DFT results

NiAs-type NbS [P63/mmc] (-1% uniaxial strain along [1-100]) was studied in HISS, where its volume equals 15.1 Å³/atom. In the lab, unstrained NbS (P63/mmc) shows a volume of 15.42 Å³/atom (diffraction).
Si5C [I-4m2] (at 5 GPa) was studied in PET-OMAD-S (machine-learned potential), where its volume equals 15.7 Å³/atom.
InGa₃AlP₅ [R3m, #160] was studied in GGA-PBEsol, where its volume equals 21.2 Å³/atom.
Within SG4, PbSnSTe [C2/m, #12] is found to have a volume of 27.9 Å³/atom.
Within r2SCAN meta-GGA, Ga5N2As2Sb [R3m] (+2% biaxial strain in the (0001) plane) is found to have a volume of 19.6 Å³/atom.
HfZrS₃Se [Pm, #6] (-1% uniaxial strain parallel to [001]) was studied in r2SCAN+D3(BJ), where its volume equals 23.2 Å³/atom.
LiAgGa₂Te₄ [I4̄2m, #121] was studied in r2SCAN meta-GGA, where its volume equals 30.1 Å³/atom.
Within GGA-PBEsol, SnMoGe2 [Pmc21] is found to have a volume of 20.1 Å³/atom.